First-principles data

- La3CuSnSe7 (P63): hybrid DFT (HSE06) computed widest gap in the density of states around EF 2.201 eV, computed HOMO-LUMO gap 2.201 eV
- Ag2GeS3 (Cm), substitutional Te impurity at the S site (TeS) (next to 2 Ag and 2 Ge), 1 out of 18: DD-RSH-CAM computed widest gap in the density of states around EF 2.038 eV, computed HOMO-LUMO gap 2.038 eV; vs measured: undoped Ag2GeS3 (Cmc21): band gap = 2.04 eV (powder, UV-vis diffuse reflectance)
- TiSi3C4 (Amm2): hybrid DFT (HSE06) computed widest gap in the density of states around EF 2.378 eV, computed HOMO-LUMO gap 2.378 eV
- Ga2AlP3 (P3m1), neutral Al-site vacancy (VAl) (site 1 of 2), 36-atom supercell: DFT-PBEsol (remark: doubtful) computed widest gap in the density of states around EF 1.129 eV
- In8PAs6Sb (Cm), substitutional Ti impurity at the In site (TiIn) (site 8 of 8), 1 out of 16: PBE0 (remark: doubtful: the cell isn't fully relaxed) computed widest gap in the density of states around EF 0.983 eV, computed HOMO-LUMO gap 0.983 eV, net μ_spin per cell 1 Bohr magnetons, largest on-site spin moment 0.889 Bohr magnetons
- HInO2 (P213), neutral H-site vacancy (VH), 64-atom supercell: r²SCAN+D4 computed widest gap in the density of states around EF 1.562 eV, computed HOMO-LUMO gap 1.562 eV; vs measured: undoped HInO2 (phase not stated): band gap = 3.7 eV
- Ga2Al3P3Sb2 (Cm): revM06 computed widest gap in the density of states around EF 2.528 eV, computed HOMO-LUMO gap 2.528 eV
- In3AlAs3Sb (Pmm2), substitutional P impurity at the Sb site (PSb), 1 out of 4: hybrid DFT (HSE06) computed widest gap in the density of states around EF 0.774 eV, computed HOMO-LUMO gap 0.774 eV
- ScBiO3 (R-3): LAK computed widest gap in the density of states around EF 2.847 eV, computed HOMO-LUMO gap 2.847 eV
- MoBiF6 (R-3), substitutional Sb impurity at the Bi site (SbBi), 1 out of 4: r²SCAN+rVV10 computed widest gap in the density of states around EF 2.202 eV, computed HOMO-LUMO gap 2.202 eV
- Ga8P3As5 (Cm): hybrid DFT (HSE06) computed widest gap in the density of states around EF 1.868 eV, computed HOMO-LUMO gap 1.868 eV
- BiSb2GaTe6 (P1): HSE06+D3(BJ) computed widest gap in the density of states around EF 0.671 eV, computed HOMO-LUMO gap 0.671 eV
- Mn2Sb2O7 (manganese pyroantimonate) (Fd-3m), substitutional F impurity at the O site (FO) (4-fold site), 1 out of 28: hybrid DFT (HSE06) (remark: not the ground state; doubtful: the moment doesn't fit the electron count, so bands are partly filled on this k-mesh) computed widest gap in the density of states around EF 1.223 eV, computed HOMO-LUMO gap 0.000 eV, net μ_spin per cell 39.5 Bohr magnetons, largest on-site spin moment 4.644 Bohr magnetons
- pyrite-type SiN2, substitutional Sb impurity at the Si site (SbSi), 1 out of 8: DFT (r2SCAN) computed widest gap in the density of states around EF 2.990 eV, computed HOMO-LUMO gap 0.206 eV
- Cd3Hg3S5Te (Cm), substitutional In impurity at the Hg site (InHg) (next to 4 S), 1 out of 9: hybrid DFT (HSE06) computed widest gap in the density of states around EF 0.936 eV, computed HOMO-LUMO gap 0.000 eV
- Ba2ScFeO6 (Fm-3m), neutral Sc-site vacancy (VSc), 40-atom supercell: DFT (r2SCAN) (remark: not the ground state) computed widest gap in the density of states around EF 0.715 eV, computed HOMO-LUMO gap 0.000 eV